Simulation summary

Q: What does HSE give for a neutral Se vacancy (site 4 of 4) in Zn3SSe2 [Cm] (36-atom cell)?
A: The theoretical largest gap near E_F is 2.589 eV and the theoretical electronic gap between occupied and empty levels is 2.589 eV.

Q: What does LDA give for a neutral lead monovacancy in CdPb2Se2Te [No. 164] (24-atom supercell)?
A: The theoretical largest gap near E_F is 0.602 eV and the theoretical electronic gap between occupied and empty levels is 0.000 eV.

Task: estimate the HSE result for nitrogen at the carbon position in C2O2Rb [No. 2] (site fraction 1/12).
Answer: theoretical largest gap near E_F 2.187 eV, theoretical electronic gap between occupied and empty levels 2.187 eV, total magnetic moment per cell 1 Bohr magnetons and maximum local spin moment 0.256 Bohr magnetons

Q: What does CAM-B3LYP give for SrTe4Y2 [No. 63]?
A: The theoretical largest gap near E_F is 4.300 eV and the theoretical electronic gap between occupied and empty levels is 4.300 eV.

Q: What does HSEsol give for P substituting for S (site 2 of 3) in La3CuGeS7 [P63] (1 in 14)?
A: The theoretical largest gap near E_F is 1.216 eV, the theoretical electronic gap between occupied and empty levels is 0.624 eV, the total magnetic moment per cell is 1 Bohr magnetons and the maximum local spin moment is 0.262 Bohr magnetons.
In experiments on undoped La3CuGeS7 (P63), the band gap is 2.57 eV.

Task: estimate the HSE result for a neutral aluminum-on-phosphorus antisite defect (site 2 of 3) in ordered Ga0.625Al0.375P0.375As0.625 [No. 156] (48-atom supercell) (remark: doubtful: the moment doesn't fit the electron count, so bands are partly filled on this k-mesh).
Answer: theoretical largest gap near E_F 0.600 eV, theoretical electronic gap between occupied and empty levels 0.000 eV, total magnetic moment per cell 1 Bohr magnetons and maximum local spin moment 0.101 Bohr magnetons

Task: estimate the HSE result for Ca substituting for Ba in Ba2SrS3 [P-3m1] (1 in 18).
Answer: theoretical largest gap near E_F 3.190 eV and theoretical electronic gap between occupied and empty levels 3.190 eV

Q: What does HSE give for selenium at the oxygen position in tetragonal rutile tin dioxide (site fraction 1/16)?
A: The theoretical largest gap near E_F is 1.544 eV and the theoretical electronic gap between occupied and empty levels is 1.544 eV.
Measurements on undoped SnO2 (tetragonal, P42/mnm) find a band gap of 3.6 eV.

Task: estimate the AM05 result for melilite-type CuO7Si2Sr2.
Answer: theoretical largest gap near E_F 2.641 eV and theoretical electronic gap between occupied and empty levels 0.074 eV

Q: What does r²SCAN give for AlHO4Sr3 [No. 140]?
A: The theoretical largest gap near E_F is 5.197 eV and the theoretical electronic gap between occupied and empty levels is 5.197 eV.

Task: estimate the HSE result for magnesium at the tin position in tin disulfide (SnS2) [No. 227] (Mg doping level: 6.25%).
Answer: theoretical largest gap near E_F 1.415 eV, theoretical electronic gap between occupied and empty levels 0.276 eV, total magnetic moment per cell 2 Bohr magnetons and maximum local spin moment 0.451 Bohr magnetons
When undoped SnS2 (P-3m1) is measured, the band gap is 2.2 eV (298 K, direct).

Task: estimate the r2SCANh result for Al2InP3 [No. 156].
Answer: theoretical largest gap near E_F 2.060 eV and theoretical electronic gap between occupied and empty levels 2.060 eV

Q: What does r²SCAN give for rhenium at the titanium position in hexagonal zinc metatitanate (site fraction 1/8) (remark: doubtful)?
A: The theoretical largest gap near E_F is 1.913 eV.
As measured, undoped ZnTiO3 (R-3) has a band gap of 3.1 eV.

Q: What does r2SCANh give for NiWO4 [P2/c] (remark: not the ground state)?
A: The theoretical largest gap near E_F is 3.079 eV, the theoretical electronic gap between occupied and empty levels is 3.079 eV and the maximum local spin moment is 1.733 Bohr magnetons.
Measurements on it find a band gap of 2.97 eV (wolframite) and an ordered moment of 2.25 μB (for Ni, by neutron diffraction, on a single crystal).

Task: estimate the HSE result for HgZnSTe [P-4m2].
Answer: theoretical largest gap near E_F 0.788 eV and theoretical electronic gap between occupied and empty levels 0.788 eV

Q: What does GW (G0W0 from r2SCAN) give for sulfur at the chlorine position in CaClO2Y [No. 12] (site fraction 1/6)?
A: The theoretical largest gap near E_F is 3.519 eV and the theoretical electronic gap between occupied and empty levels is 2.065 eV.